Simulation summary

DFT (PBEsol) run on magnesium tungsten boride Mg2WB6 (space group #191) finished: unit-cell parameter a = 3.013 angstrom, lattice constant c = 10.47 angstrom
r2SCAN meta-GGA run on intermetallic W2Mo (space group #69) finished: unit-cell parameter a = 3.166 angstrom, unit-cell parameter b = 4.481 angstrom, lattice constant c = 13.43 angstrom, calculated density = 16.16 g cm⁻³, mean NN distance = 2.740 angstrom, mean interatomic distance between tungsten and its 8 nearest neighbouring atoms = 2.743 angstrom
DFT (PBE) run on ordered Cd0.5Zn0.5Se (space group #156) finished: unit-cell parameter a = 4.199 angstrom, lattice constant c = 6.936 angstrom
r2SCAN meta-GGA run on ordered InAs0.25Sb0.75 (space group #38) finished: unit-cell parameter a = 4.557 angstrom, unit-cell parameter b = 9.124 angstrom, lattice constant c = 12.90 angstrom, calculated density = 5.568 g cm⁻³, mean NN distance = 2.748 angstrom, mean interatomic distance between arsenic and its 4 nearest neighbouring atoms = 2.708 angstrom
DFT (PBEsol) run on aluminum tantalum oxide AlTaO4 (space group #65), point defect Hf_Ta, 1 of 4 replaced finished: unit-cell parameter a = 6.428 angstrom, unit-cell parameter b = 6.505 angstrom, lattice constant c = 3.003 angstrom, average distance from the dopant site to its 6 nearest neighbors = 2.052 angstrom, relative change in volume per atom = 1.097 %
DFT (PBEsol) run on InGaSSe, 2D form finished: unit-cell parameter a = 3.792 angstrom, out-of-plane distance between the outermost atoms = 4.991 angstrom
r2SCAN meta-GGA run on TaSi4C5 (space group #156) finished: unit-cell parameter a = 3.138 angstrom, lattice constant c = 13.07 angstrom
DFT (PBEsol) run on Hf5ZrCN5 (space group #1), point defect O_C, 1 of 4 replaced finished: unit-cell parameter a = 3.201 angstrom, unit-cell parameter b = 5.541 angstrom, lattice constant c = 8.474 angstrom, average distance from the dopant site to its 6 nearest neighbors = 2.341 angstrom, relative change in volume per atom = -0.246 %
r2SCAN meta-GGA run on 211 MAX phase Zr2AlC, point defect B_C, 1 of 8 replaced finished: unit-cell parameter a = 3.331 angstrom, lattice constant c = 14.61 angstrom, average distance from the dopant site to its 6 nearest neighbors = 2.343 angstrom, relative change in volume per atom = 0.880 %
DFT (PBEsol) run on magnesium zinc tin selenide MgZnSnSe4 (space group #82) finished: unit-cell parameter a = 5.772 angstrom, lattice constant c = 11.11 angstrom
DFT (PBEsol) run on Sc6FeSb2 (space group P-62m), Pb substituting for Sb, 1 in 6 finished: unit-cell parameter a = 7.572 angstrom, lattice constant c = 3.851 angstrom, average distance from the dopant site to its 9 nearest neighbors = 3.031 angstrom, relative change in volume per atom = 0.574 %
r2SCAN+D3(BJ) run on TiPt3SSe7 (space group #6), point defect P_Se (site 2 of 7), 1 of 14 replaced finished: unit-cell parameter a = 6.232 angstrom, unit-cell parameter b = 3.654 angstrom, lattice constant c = 10.86 angstrom, average distance from the dopant site to its 3 nearest neighbors = 2.361 angstrom, relative change in volume per atom = -4.148 %
DFT (PBE) run on ordered In0.25Ga0.75As (space group #160), point defect Be_Ga (site 2 of 3), 1 of 12 replaced finished: unit-cell parameter a = 4.104 angstrom, lattice constant c = 40.58 angstrom, average distance from the dopant site to its 4 nearest neighbors = 2.335 angstrom, relative change in volume per atom = -2.217 %
DFT (PBEsol) run on La2O2Se (space group #164) finished: unit-cell parameter a = 4.046 angstrom, lattice constant c = 7.093 angstrom, calculated density = 6.421 g cm⁻³, mean NN distance = 2.531 angstrom, closest atom–atom distance = 2.388 angstrom; vs measured: a = 4.07, c = 7.124 Å (diffraction)
DFT (PBEsol) run on ordered Si0.5Ge0.5 (space group #156), point defect P_Ge (site 1 of 3), 1 of 12 replaced finished: unit-cell parameter a = 3.918 angstrom, lattice constant c = 9.472 angstrom, average distance from the dopant site to its 4 nearest neighbors = 2.344 angstrom, relative change in volume per atom = -1.378 %
DFT (PBE) run on ordered Ge0.3Si0.7 (space group #8), point defect Mg_Si (site 2 of 7), 1 of 21 replaced finished: unit-cell parameter a = 6.838 angstrom, unit-cell parameter b = 3.950 angstrom, lattice constant c = 16.30 angstrom, average distance from the dopant site to its 4 nearest neighbors = 2.563 angstrom, relative change in volume per atom = 1.691 %
DFT (PBE) run on ordered Mg0.5Zn0.5O (space group #166) finished: unit-cell parameter a = 3.037 angstrom, lattice constant c = 29.73 angstrom, calculated density = 5.105 g cm⁻³, mean NN distance = 2.137 angstrom, closest atom–atom distance = 2.119 angstrom
DFT (PBEsol) run on intermetallic Ru2NiAl3 (space group #65) finished: unit-cell parameter a = 4.101 angstrom, unit-cell parameter b = 12.34 angstrom, lattice constant c = 3.019 angstrom, calculated density = 7.432 g cm⁻³, mean NN distance = 2.520 angstrom, closest atom–atom distance = 2.494 angstrom
DFT (PBE) run on ordered Mg0.25Zn0.75O (space group #38), point defect Ga_Zn (site 2 of 2), 1 of 12 replaced finished: unit-cell parameter a = 3.299 angstrom, unit-cell parameter b = 7.964 angstrom, lattice constant c = 7.909 angstrom, average distance from the dopant site to its 4 nearest neighbors = 1.910 angstrom, relative change in volume per atom = 0.694 %
DFT (PBE) run on yttrium aluminum nitride YAl3N4 (space group #12) finished: unit-cell parameter a = 9.968 angstrom, unit-cell parameter b = 3.005 angstrom, lattice constant c = 5.627 angstrom
DFT (PBEsol) run on CaCu5-type LaNi5, point defect K_La, 16.7% K substitution finished: unit-cell parameter a = 4.924 angstrom, lattice constant c = 3.910 angstrom, average distance from the dopant site to its 18 nearest neighbors = 3.065 angstrom, relative change in volume per atom = 0.166 %
DFT (PBEsol) run on Hf3Ti3N4O6 (space group #8) finished: unit-cell parameter a = 10.05 angstrom, unit-cell parameter b = 3.909 angstrom, lattice constant c = 10.19 angstrom
DFT (PBEsol) run on intermetallic MgBi (space group #187), with +1% equibiaxial strain applied parallel to (0001) finished: unit-cell parameter a = 3.683 angstrom, lattice constant c = 4.557 angstrom
DFT (PBEsol) run on tetragonal GeO2, point defect Fe_Ge, 25% Fe substitution finished: unit-cell parameter a = 4.385 angstrom, lattice constant c = 2.890 angstrom, average distance from the dopant site to its 6 nearest neighbors = 1.869 angstrom, relative change in volume per atom = -1.735 %
DFT (PBEsol) run on scandium indium aluminum nitride Sc2InAl2N5 (space group #160), point defect Ge_In, 1 of 4 replaced finished: unit-cell parameter a = 3.062 angstrom, lattice constant c = 37.57 angstrom, average distance from the dopant site to its 6 nearest neighbors = 2.124 angstrom, relative change in volume per atom = -1.299 %
DFT (PBE) run on ordered Sn0.25Si0.25Ge0.5 (space group #160) finished: unit-cell parameter a = 4.179 angstrom, lattice constant c = 20.51 angstrom
DFT (PBE) run on ordered PbS0.5Se0.5 (space group #166), point defect P_Se, 1 of 7 replaced finished: unit-cell parameter a = 4.299 angstrom, lattice constant c = 21.04 angstrom, average distance from the dopant site to its 6 nearest neighbors = 2.927 angstrom, relative change in volume per atom = -1.791 %
PBE+D3(BJ) run on Mo2S2SeTe (space group P3m1), Bi substituting for Se, 1 in 4 finished: unit-cell parameter a = 3.285 angstrom, average distance from the dopant site to its 3 nearest neighbors = 2.845 angstrom, relative change in volume per atom = 1.105 %
DFT (PBEsol) run on InAlPAs (space group #156), point defect Mg_Al, 1 of 9 replaced finished: unit-cell parameter a = 4.061 angstrom, lattice constant c = 6.772 angstrom, average distance from the dopant site to its 4 nearest neighbors = 2.556 angstrom, relative change in volume per atom = 0.540 %
DFT (PBEsol) run on Cs2PdBr4 (space group P4/mmm), Te substituting for Br, 1 in 16 finished: unit-cell parameter a = 7.635 angstrom, lattice constant c = 4.929 angstrom, average nearest-neighbor distance at the doped site = 2.503 angstrom, relative change in volume per atom = 0.653 %
DFT (PBE) run on η2-AlCu (space group #12) finished: unit-cell parameter a = 12.10 angstrom, unit-cell parameter b = 4.098 angstrom, lattice constant c = 6.923 angstrom
rev-vdW-DF2 run on BN (space group #187), point defect Si_B (site 1 of 2), 1 of 18 replaced finished: unit-cell parameter a = 2.527 angstrom, lattice constant c = 6.813 angstrom, average distance from the dopant site to its 3 nearest neighbors = 1.704 angstrom, relative change in volume per atom = 6.491 %